Simulation summary

1. tetragonal Co4AgAl5(110) (space group P4/mmm, #123), 4.0 Å film: HSE06 hybrid DFT electronic density of states near the Fermi level (within about 0.2 eV) 0.385 states/eV per atom
2. Y2Zn2Al, slab model of the (100) surface, about 10 Å thick (on the ordered crystal's own axes), with Sc for the outermost Y: r2SCAN meta-GGA electronic density of states near the Fermi level (within about 0.2 eV) 0.875 states/eV per atom
3. cubic VCr (space group Fd-3m, #227): MS-B86bl electronic density of states near the Fermi level (within about 0.2 eV) 0.959 states/eV per atom, Fermi-surface average of v_F 4.463 10⁵ m/s
4. MnCoNi2 (space group I4/mmm), (100) surface, 6.9 Å film: GGA-PBEsol electronic density of states near the Fermi level (within about 0.2 eV) 1.459 states/eV per atom, spin polarization ratio near the Fermi energy -18.12 %, largest atomic spin magnetic moment 3.668 μ_B
5. tetragonal UFeAs2 (space group P4/nmm, #129): GGA-PBEsol electronic density of states near the Fermi level (within about 0.2 eV) 1.494 states/eV per atom, spin polarization ratio near the Fermi energy 21.43 %, largest atomic spin magnetic moment 0.412 μ_B
6. tetragonal Ni3Fe (space group P4/mmm, #123): DFT-LDA electronic density of states near the Fermi level (within about 0.2 eV) 1.181 states/eV per atom, Fermi-surface average of v_F 2.765 10⁵ m/s, spin polarization ratio near the Fermi energy -71.62 %, largest atomic spin magnetic moment 2.725 μ_B [lab value: Ni3Fe (Pm-3m): ordered moment = 2.75 μB (for Fe, neutron diffraction)]
7. orthorhombic Zn2ZrGe2(110) (space group Cmcm, #63), 11.2 Å film: r2SCAN+D3(BJ)-ATM electronic density of states near the Fermi level (within about 0.2 eV) 0.363 states/eV per atom
8. TaMo2CN2 (space group P-6m2), (11-20) surface, 8.7 Å film: r2SCAN+SOC electronic density of states near the Fermi level (within about 0.2 eV) 0.391 states/eV per atom
9. cubic YScZnIn (space group F-43m, #216): GGA-PBEsol electronic density of states near the Fermi level (within about 0.2 eV) 0.779 states/eV per atom, Fermi-surface average of v_F 2.878 10⁵ m/s, VRH shear modulus G 35.12 GPa, Hill-averaged Young's modulus 90.60 GPa, elastic tensor component C11 93.42 GPa, elastic tensor component C12 61.08 GPa
10. cubic Sc2RuCo(110) (space group Fm-3m, #225), 4.4 Å film: HSE12s electronic density of states near the Fermi level (within about 0.2 eV) 0.645 states/eV per atom, spin polarization ratio near the Fermi energy -36.32 %, largest atomic spin magnetic moment 1.940 μ_B
11. orthorhombic Y6RuRh5(010) (space group Cmmm, #65), 21.5 Å film: SOGGA electronic density of states near the Fermi level (within about 0.2 eV) 0.560 states/eV per atom
12. tetragonal RhPdAs(100) (space group P4/nmm, #129), 3.9 Å film: GGA-PBEsol electronic density of states near the Fermi level (within about 0.2 eV) 0.474 states/eV per atom
13. tetragonal Ta2AuAl(110) (space group P4mm, #99), 6.0 Å film: HSE06 hybrid DFT (remark: doubtful) electronic density of states near the Fermi level (within about 0.2 eV) 0.481 states/eV per atom
14. tetragonal Co3Pt5(110) (space group P4/mmm, #123), 7.6 Å film: GGA-PBEsol electronic density of states near the Fermi level (within about 0.2 eV) 1.305 states/eV per atom, spin polarization ratio near the Fermi energy -49.62 %, largest atomic spin magnetic moment 2.070 μ_B
15. Au2Cu3Al2, slab model of the (001) surface, about 13 Å thick (on the ordered crystal's own axes): TASK electronic density of states near the Fermi level (within about 0.2 eV) 0.328 states/eV per atom
16. SrCa3Zn2 (space group P4mm), (110) surface, 7.9 Å film: optPBE-vdW (remark: doubtful) electronic density of states near the Fermi level (within about 0.2 eV) 0.948 states/eV per atom